Simulation summary

PrAlH6 (R-3m, #166) was studied in PBEsol+D3, where its largest spin moment on one atom equals 2.122 μB.

Ba5Sn (P4/mmm, #123) was studied in r2SCAN meta-GGA, where its theoretical band gap equals 0.00 eV.

C18H10Cl2O2S2 (P-1, #2) (-3.6% uniaxial strain along [100]) was studied in rVV10, where its theoretical band gap equals 1.14 eV. Experimentally, unstrained C18H10Cl2O2S2 (P-1) has an optical gap of 2.08 eV (295 K, optical spectroscopy).

Na2H4InO4Br (P4/nmm, #129) was studied in DFT (PBEsol) (remark: doubtful), where its hole mass (harmonic mean over directions) equals 7.292 m_e.